Calculated properties

formula; space group; system; theory; remark; result; experiment
Cu₄Co₃; R3̄m; -; LDA; doubtful: it includes the strain energy of another functional's geometry; enthalpy of formation 0.14 eV per atom; -
Sc3InO4Se2; Amm2; -; GGA-PBEsol; -; "volumetric mass density 5.247 g/cc; ⟨d_NN⟩ 2.262 angstrom; a 5.133 angstrom; lattice constant b 5.129 angstrom; c-axis lattice parameter 11.34 angstrom; average distance from the Sc site to its 4 nearest neighbors 2.054 angstrom"; -
ordered AlP₀.₅As₀.₅; Pmn2₁; -; PET-OMat-S+D3(BJ) (machine-learned potential); without LO-TO splitting; highest-frequency Γ mode without LO–TO splitting 435 cm-1; -
ordered W₀.₅Mo₀.₅Se₂; -; nanosheet; PET-OMat-S (machine-learned potential); -; frequency of the lowest Γ-point optical mode (negative values denote imaginary frequencies) 98.99 cm-1; -
ordered Ba₀.₅Sr₀.₅TiO₃; P4/mmm; +1.5% (001) biaxial strain, out-of-plane dimension fixed; LDA; -; "⟨d_NN⟩ 2.131 angstrom; shortest center-to-vertex distance in the Sr coordination polyhedron 2.760 angstrom; distance from strontium to the furthest atom in its first coordination sphere 2.806 angstrom"; -
trigonal tellurium; -; -2% strain applied along the [112̄0] axis; PBE+D3; without LO-TO splitting; highest-frequency Γ mode without LO–TO splitting 126 cm-1; unstrained Te (P3121): highest zone-centre phonon = 141.2 cm⁻¹ (powder, Raman)
B₂AsSb; P4̄m2; (001) plane strained biaxially by -2%; MACE-MPA-0+D3(BJ) (machine-learned potential); -; "elastic strain energy 7.023 meV atom⁻¹; average in-plane stress (tensile positive) -3.694 GPa"; -
L12 NbZn3; Pm-3m; -; optB88-vdW; -; "density of states N(E) averaged over approximately E_F ± 0.2 eV 0.364 states/eV per atom; avg. Fermi velocity v_F 5.287 10⁵ m/s; G_VRH 69.24 GPa; isotropic Young's modulus in the Voigt–Reuss–Hill (VRH) scheme 174.3 GPa; elastic stiffness c11 190.1 GPa; elastic stiffness c12 85.81 GPa"; -
Al₂GaRu₂Pt; Cmmm; at a pressure of 2.5 GPa; GGA-PBE; -; "distance from gallium to the furthest atom in its first coordination sphere 2.618 angstrom; volume change -1.200 %"; -
Zn₂PbSe₃; Immm; -; LDA; -; volume per atom 21.6 Å^3/atom; -
TiNiLa₂S₆; Fm3̄m; -; MACE-MPA-0 (machine-learned potential); -; frequency of the lowest Γ-point optical mode (negative values denote imaginary frequencies) -151.1 cm-1; -
ordered Sb₂S₁.₅Se₀.₅Te; -; nanosheet, uniaxial ε = +4% along the shortest lattice translation; GGA-PBEsol; doubtful; E_vac − E_VBM 5.34 eV; -